Computed values

We ran PBE on GaInO3 (space group Pnma) and found that its volume is 11 Å³/atom. Measurements on GaInO3 (P63/mmc) find a volume of 11.42 Å³/atom (diffraction). We ran PET-OMat-S (machine-learned potential) on LaIr5 (space group P6/mmm) and found that its volume is 18 Å³/atom. As measured, LaIr5 (P6/mmm) has a volume of 17.68 Å³/atom (diffraction). We ran LDA on Cs2SnI6 (space group Fm-3m) (+2% uniaxial strain along [001]) and found that its volume is 41 Å³/atom. In experiments on unstrained Cs2SnI6 (Fm-3m), the volume is 43.67 Å³/atom (293 K, diffraction). We ran PBEsol on spinel Fe2ZnO4 (space group Fd-3m) (no spin) and found that its volume is 9 Å³/atom. In the lab, Fe2ZnO4 (Fd-3m) shows a volume of 10.74 Å³/atom (diffraction). We ran PET-OMat-S (machine-learned potential) on SbSe (space group P6_3/mmc) and found that its volume is 26 Å³/atom. When Ga2AsSb (space group P-4m2) (at 3 GPa) is calculated with PET-OMAD-S (machine-learned potential), the volume is 20 Å³/atom. When GaAl3Sb2As2 (space group Pm) (+1% uniaxial strain along [010]) is calculated with PBEsol, the volume is 26 Å³/atom. When Mg3Se2Te (space group P3m1) is calculated with PET-OMat-S (machine-learned potential), the volume is 29 Å³/atom.